First-principles data

When YGaAl2N4 (P3m1) (-3% uniaxial strain along [0001], other dimensions held) is calculated with HSEsol, the calculated smallest direct gap is 3.733 eV. We ran HSE06 hybrid DFT on Hf1 S1 Se1 (P-3m1) and found that its calculated smallest direct gap is 1.724 eV. We ran HSE06 hybrid DFT on Mg4CuGaO6 (P2/m) (at 2 GPa) and found that its calculated smallest direct gap is 2.302 eV. When Pb2SnI6 (P-3m1) (+3% biaxial strain in the (0001) plane) is calculated with DFT-LDA, the calculated smallest direct gap is 1.756 eV. When Re1 S1 Te1 (F-43m) is calculated with HSE06 hybrid DFT, the calculated smallest direct gap is 1.126 eV. We ran HSE06 hybrid DFT on yttrium gallium indium nitride (YGaInN3) (P3m1) (same cell size and shape as YScInN3) and found that its calculated smallest direct gap is 2.159 eV. We ran GW (G0W0@PBE) on Cl1 I1 K2 (P4/mmm) (same cell size and shape as Tl2ClI) and found that its calculated smallest direct gap is 6.574 eV. We ran GLLB-SC on β-cristobalite SiO2 (Fd-3m) (uniaxial strain ε = +3.6% along [001]) and found that its calculated smallest direct gap is 10.00 eV. Experiment gives unstrained SiO2 (P42/mnm) an optical gap of 8.75 eV (single crystal, 290 K, optical absorption threshold).